r2SCAN run on MgAl2SiO6 [C2] finished: theoretical band gap = 5.22 eV
HSE06 run on ordered Zr0.5Ti0.5O2 [Pca2_1] finished: theoretical band gap = 4.64 eV; vs observed: Zr0.5Ti0.5O2 (alloy, Pbcn): band gap 3.65 eV (diffuse reflectance at room temperature)
HSE06 run on CsMn4AsTe3 [Amm2] finished: theoretical band gap = 2.06 eV
HSEsol run on Ag3VO4 [P2_12_12_1] finished: theoretical band gap = 2.88 eV
HSE06 run on Fe2W2O9 [C2/c] finished: theoretical band gap = 3.72 eV
HSE06 run on Na3HfRuO6 [R-3c] finished: theoretical band gap = 2.54 eV
HSE06 run on Na2CdOF2 [I4/mmm] finished: theoretical band gap = 2.03 eV
HSE06 run on CoFe3O6 [R3] finished: theoretical band gap = 2.87 eV